Calculated properties

| crystal | symmetry | system | theory | remark | result | measured |
|---|---|---|---|---|---|---|
| AsMg2P3Pb2 | C2 | - | Boltzmann equation in r2SCAN+rVV10 | - | r2SCAN BTE coherent share of κ_lat at 300 K 0.66 %; lattice thermal conductivity anisotropy κ_max/κ_min at 300 K (dispersion-corrected r2SCAN) 1.2; lattice thermal conductivity along the least conductive direction at 300 K (dispersion-corrected r2SCAN) 7.65 W/(m K); mean fractional phonon linewidth ⟨Γ/ω⟩ at T = 300 K from vdW-corrected r²SCAN 0.9 %; average κ_L at 300 K (BTE, r2SCAN) 8.55 W/(m K) | - |
| HgMg3Se4 | P-43m | - | derived from AMSET without the carriers' screening of phonons (r2SCAN's bands fitted to HSE06's, with spin-orbit coupling), and from the phonons' Boltzmann equation (r2SCAN+rVV10) | - | maximum p-type thermoelectric figure of merit at 600 K (κ_L scaled from 300 K) 0.243 | - |
| CaGa2SnAs4 | I-42m | temperature: 300 | Boltzmann equation in the hybrid HSE06 | - | direction-averaged lattice thermal conductivity κ_lat at 300 K from the HSE06 phonon BTE 3.33 W/(m K); lattice thermal conductivity along the least conductive direction at 300 K (BTE, HSE06) 2.96 W/(m K); max-to-min anisotropy ratio of the phonon thermal conductivity at 300 K from HSE06 BTE calculations 1.19; HSE06-BTE average phonon linewidth normalized by frequency at 300 K 1.53 %; off-diagonal share of the lattice thermal conductivity at 300 K in an HSE06 BTE calculation 4.33 % | - |
| Ag2BeS4Sn | I-42m | - | HSE06 | - | Δn at 248 nm (HSE06 bands) 0.172; index of refraction at λ = 248 nm (HSE06) 2.95 | - |
| O9SrV4 | P4/n | temperature: 600 | HSE06 | without scattering by spins | phonon thermal conductivity in the direction of highest conductivity at 600 K from HSE06 Boltzmann transport calculations 4.01 W/(m K); average isotopically pure lattice thermal conductivity at 600 K (BTE, HSE06) 3.21 W/(m K); BTE-calculated a-axis lattice thermal conductivity κ_L at T = 600 K at the HSE06 level 4.01 W/(m K); bb component of the lattice thermal conductivity tensor at 600 K (BTE with HSE06 force constants) 4.01 W/(m K); c-axis lattice thermal conductivity at 600 K from the Boltzmann transport equation with HSE06 1.58 W/(m K) | - |
| Cu3O7Sr2Y | Pmmm | - | r2SCAN | - | calculated density 5.83 g/cm^3; E_hull (compound itself excluded from the hull) 19 meV per atom; E_coh 5.10 eV/atom; Fermi-level density of states 0.18 per eV per atom | - |
| MoPd7 | I4/mmm | - | r2SCAN | - | calculated density 11.71 g/cm^3; E_hull (compound itself excluded from the hull) 35 meV per atom; E_coh 4.35 eV/atom; Fermi-level density of states 0.78 per eV per atom | - |
| sodium gallate | Pna21 | - | AMSET without the carriers' screening of phonons (r2SCAN's bands fitted to HSE06's, with spin-orbit coupling) | - | relative contribution of polar optical phonons to electron scattering in the pure crystal at 600 K 89 %; best-to-worst-axis S²σ ratio at 600 K from AMSET, at the electron concentration that maximizes the best-axis S²σ 1.0; n-type PF_max at 600 K (AMSET, best axis) 1.7 μW/(cm K²); n-type electrical conductivity from AMSET at a carrier density of 10¹⁹ cm⁻³ and T = 600 K 22 S/cm; electron mobility at n = 10¹⁹ cm⁻³ and 600 K (AMSET) 14 cm2/V·s | - |
| Fe2KS3 | Cmcm | - | r2SCAN | - | calculated density 2.97 g/cm^3; E_hull (compound itself excluded from the hull) -32 meV per atom; E_coh 4.08 eV/atom | density 3.1 g/cm³ (rasvumite, measured specific gravity) |
| In4Se8Sn | P-4 | (312) surface | r2SCAN+rVV10 | - | surface formation energy 0.6 J/m2 | - |
| pyrochlore yttrium dititanate | - | gap: HSE06, wavelength: 589, thickness: 500 | r2SCAN with independent particles and HSE06's gap, at long wavelengths | - | long-wavelength refractive index (IPA) 2.18; IPA birefringence Δn(0) in the static limit 0.000 | refractive index 2.34 (quoted bulk value) |
| O8SnZr3 | P2 | temperature: 300 | r2SCAN | - | c-axis lattice thermal conductivity at 300 K from the Boltzmann transport equation with r2SCAN 8.22 W/(m K) | - |
| Br2GeSr3 | C2/m | - | HSE06 | - | calculated band-gap energy 0.6 eV | - |
| Cu4Rh | I4/m | (121) surface | r2SCAN | - | surface formation energy 1.7 J/m2 | - |
| ScSi2Zr2 | P4/mbm | - | r2SCAN | - | charge-current spin polarization P_j (majority spin positive) 22 %; lowest plasma frequency ω_p along any direction 2.41 eV; plasma frequency maximized over polarization directions 2.71 eV; ρλ figure of merit 21.8 10⁻¹⁶ Ω m²; resistivity–mean free path product along the most favorable axis 18.9 10⁻¹⁶ Ω m²; product of bulk resistivity and mean free path along the least favourable axis 23.7 10⁻¹⁶ Ω m² | - |
| MnSiO3 | P21/c | - | r2SCAN+U | - | bulk modulus B 83 GPa | bulk modulus 102 GPa (clinopyroxene P21/c) |